DFT results

* HoSeBr (space group Pmmn): the Hubbard-I limit (on PBEsol, with multiplets scaled to measurement) f-ion oxidation state (Hubbard-I) 3, energy to transfer an electron from the valence band to the f shell (Hubbard-I) 3.8 eV
* hexagonal Pt3U: the Hubbard-I limit (on PBEsol, with multiplets scaled as the lanthanides' are) f-ion oxidation state (Hubbard-I) 4, energy to transfer an electron from the valence band to the f shell (Hubbard-I) 1.1 eV
* Al4CoAm2Ge2 (space group I4/mmm): the Hubbard-I limit (on PBEsol, with multiplets scaled as the lanthanides' are) f-ion oxidation state (Hubbard-I) 3, energy to transfer an electron from the valence band to the f shell (Hubbard-I) 1.6 eV